r²SCAN+rVV10 predicts that Cu2CdGeTe4 [I-42m] has a bulk elastic modulus of 54 GPa.
DFT-r2SCAN gives manganochromite (MnCr2O4) a bulk elastic modulus of 189 GPa. In the lab, it shows a bulk modulus of 199.2 GPa (powder, synchrotron XRD in diamond-anvil cell to 9 GPa).
DFT-r2SCAN predicts that MgMn2Zn [Fm-3m] has a bulk elastic modulus of 72 GPa.
DFT-r2SCAN predicts that Co2SbTe [P-6m2] has a bulk elastic modulus of 87 GPa.
DFT-r2SCAN gives Ti5SiSb2 [Pnma] a bulk elastic modulus of 126 GPa.
r²SCAN+U predicts that MnZrO3 [R-3] has a bulk elastic modulus of 156 GPa.
DFT-r2SCAN gives V2CoC2 [I4/mmm] a bulk elastic modulus of 240 GPa.
DFT-r2SCAN predicts that TiVN2 [C2/c] has a bulk elastic modulus of 271 GPa.
DFT-r2SCAN gives CoPt4Be3 [I4/mmm] a bulk elastic modulus of 217 GPa.
DFT-r2SCAN predicts that Ba7Cu3Nb4O21 [R3] has a bulk elastic modulus of 142 GPa.
DFT-r2SCAN gives Ba6AuScAl2Ta2O18 [Immm] a bulk elastic modulus of 158 GPa.
DFT-r2SCAN predicts that Ca6La2NiMn3Ge4O24 [R-3] has a bulk elastic modulus of 191 GPa.